Calculated properties

PBEsol predicts that ZnHgMg3S5 (R3m) (+1% (11-20) biaxial strain) has a volume of 22.7 Å³/atom.

HSE06 predicts that Cu5Ag4Co3 (P3m1) has a volume of 14.3 Å³/atom.

r2SCAN+rVV10 predicts that SnPb4S2Se3 (R-3m) has a volume of 27.4 Å³/atom.

PET-OMat-S (machine-learned potential) gives Ni4Zr2HfGe2Si2 (Immm) a volume of 14.7 Å³/atom.

When unstrained Sn2Cu5S7 (C2) is measured, the volume is 19.59 Å³/atom (293 K, diffraction). PBEsol gives Sn2Cu5S7 (C2) (-1.2% biaxial strain in the (100) plane) a volume of 19.0 Å³/atom.

PBEsol predicts that CdPtIr5La2 (Cm) (pressure: 20 GPa) has a volume of 17.2 Å³/atom.

SevenNet-l3i5 (machine-learned potential) gives Al4CuMnSc2 (Amm2) a volume of 16.4 Å³/atom.

r2SCAN gives BaAl2SnO6 (P4/mmm) a volume of 10.7 Å³/atom.

PET-OMAD-S (machine-learned potential) gives CuFe2ScZr2 (I4mm) (+1.2% (110) biaxial strain) a volume of 15.8 Å³/atom.

HSE12s gives Fe6GaIn (P4/mmm) (remark: doubtful: it relaxed to a cell whose proportions differ from the given one's by over 8%) a volume of 14.4 Å³/atom.

PET-OMat-S (machine-learned potential) predicts that Mo4Ti3 (I4/mmm) (pressure: 5 GPa) has a volume of 15.6 Å³/atom.

r2SCAN gives MnHgNa2Cl6 (R3) (ferromagnetic (0001) sheets with alternating magnetization) a volume of 23.9 Å³/atom.

As measured, NbC (Fm-3m) has a volume of 11.16 Å³/atom (diffraction). r2SCAN gives NbC (P-6m2) a volume of 11.6 Å³/atom.

r2SCAN predicts that CoPtSr2Si2 (P-4m2) has a volume of 23.9 Å³/atom.

When unstrained C (R-3m) is measured, the volume is 8.74 Å³/atom (diffraction). vdW-DF2 predicts that rhombohedral graphite (C) (-0.75% strain applied along the [11-20] axis) has a volume of 9.3 Å³/atom.

When unstrained AlNaSi (P4/nmm) is measured, the volume is 21.03 Å³/atom (diffraction). PET-OMat-S (machine-learned potential) predicts that AlNaSi (P4/nmm) (+2% (001) biaxial strain) has a volume of 21.6 Å³/atom.